Simulation summary

TlCu2Te2 (I4/mmm) by r2SCAN, from the optical spectrum -> plasma frequency of the conduction electrons 3.37 eV
LiMo6S8 (R-3) by r2SCAN, from the optical spectrum -> plasma frequency of the conduction electrons 1.82 eV
CaCu5 (P6/mmm) by r2SCAN, from the optical spectrum -> plasma frequency of the conduction electrons 6.53 eV
CsCl-type CaHg (Pm-3m) by r2SCAN, from the optical spectrum -> plasma frequency of the conduction electrons 6.69 eV
AgAu<sub>2</sub>Li (No. 123) by r2SCAN, from the optical spectrum -> plasma frequency of the conduction electrons 7.52 eV
LiTiNi2 (Fm-3m) by r2SCAN, from the optical spectrum -> plasma frequency of the conduction electrons 5.85 eV
Mo<sub>2</sub>NaS<sub>4</sub> (No. 166), wavelength: 633, thickness: 10 by PBEsol, from the optical spectrum -> plasma frequency of the conduction electrons 3.54 eV
In9Ta4F24 (P-1), wavelength: 633, thickness: 10 by r2SCAN+rVV10, from the optical spectrum -> plasma frequency of the conduction electrons 2.18 eV
Heusler AlCu<sub>2</sub>Hf (No. 225) by r2SCAN, from the optical spectrum -> plasma frequency of the conduction electrons 5.82 eV
zirconium tritelluride (ZrTe<sub>3</sub>) (No. 11), wavelength: 633, thickness: 10 by r2SCAN, from the optical spectrum -> plasma frequency of the conduction electrons 3.83 eV
Bi<sub>7</sub>Na<sub>8</sub>PdSb<sub>2</sub> (No. 6), wavelength: 633, thickness: 10 by r2SCAN, from the optical spectrum -> plasma frequency of the conduction electrons 5.95 eV
Cu<sub>2</sub>KS<sub>2</sub> (No. 58) by r2SCAN, from the optical spectrum -> plasma frequency of the conduction electrons 3.05 eV
zinc carbide (ZnC<sub>2</sub>) (No. 164), wavelength: 633, thickness: 10 by r2SCAN, from the optical spectrum -> plasma frequency of the conduction electrons 4.68 eV
orthorhombic CuS (Cmcm), wavelength: 633, thickness: 10 by PBE, from the optical spectrum -> plasma frequency of the conduction electrons 3.28 eV [measured: CuS (P63/mmc): plasma energy 4.5 eV (nanostructure, Drude fit)]
AsPa (No. 225), wavelength: 633, thickness: 10 by r2SCAN, from the optical spectrum -> plasma frequency of the conduction electrons 2.61 eV
Hg5O (P-3m1) by r2SCAN+rVV10, from the optical spectrum -> plasma frequency of the conduction electrons 4.85 eV
BMg<sub>3</sub>Zn<sub>5</sub> (No. 189), wavelength: 633, thickness: 10 by PBEsol, from the optical spectrum -> plasma frequency of the conduction electrons 6.08 eV
CuZrS2 (P3m1) by r2SCAN, from the optical spectrum -> plasma frequency of the conduction electrons 3.70 eV
Sc4NaSe5 (R3m) by r2SCAN+rVV10, from the optical spectrum -> plasma frequency of the conduction electrons 2.89 eV
3R-niobium(IV) selenide, wavelength: 633, thickness: 10 by r2SCAN, from the optical spectrum -> plasma frequency of the conduction electrons 2.76 eV [measured: NbSe2 (P63/mmc): plasma energy 2.71 eV (in the basal plane, conductivity sum rule to 8)]
Al<sub>5</sub>BaPd<sub>2</sub> (No. 71), wavelength: 633, thickness: 10 by PBEsol, from the optical spectrum -> plasma frequency of the conduction electrons 4.79 eV
Cd<sub>2</sub>Hg<sub>2</sub>Na<sub>11</sub> (No. 35) by r2SCAN, from the optical spectrum -> plasma frequency of the conduction electrons 5.30 eV
LiPd2Al4 (R-3m) by r2SCAN, from the optical spectrum -> plasma frequency of the conduction electrons 7.75 eV
InSi<sub>2</sub>Y<sub>2</sub> (No. 127) by r2SCAN, from the optical spectrum -> plasma frequency of the conduction electrons 3.65 eV
PdCd3 (I4/mmm) by r2SCAN, from the optical spectrum -> plasma frequency of the conduction electrons 7.35 eV
AuSiTh (No. 187) by r2SCAN+rVV10, from the optical spectrum -> plasma frequency of the conduction electrons 3.51 eV
Ba<sub>2</sub>O<sub>6</sub>TeTl (No. 225), wavelength: 633, thickness: 200 by PBEsol, from the optical spectrum -> plasma frequency of the conduction electrons 3.31 eV
C<sub>2</sub>N<sub>2</sub>TaTi<sub>3</sub> (No. 166) by r2SCAN+rVV10, from the optical spectrum -> plasma frequency of the conduction electrons 6.71 eV
Au<sub>3</sub>In<sub>2</sub>Li<sub>6</sub>Sb (No. 119) by r2SCAN, from the optical spectrum -> plasma frequency of the conduction electrons 5.48 eV
LiRhRuZr (No. 216) by r2SCAN+rVV10, from the optical spectrum -> plasma frequency of the conduction electrons 5.42 eV
KMo3S3 (P63/m) by r2SCAN, from the optical spectrum -> plasma frequency of the conduction electrons 1.83 eV
MgP<sub>4</sub>Rh<sub>6</sub> (No. 187) by r2SCAN, from the optical spectrum -> plasma frequency of the conduction electrons 2.69 eV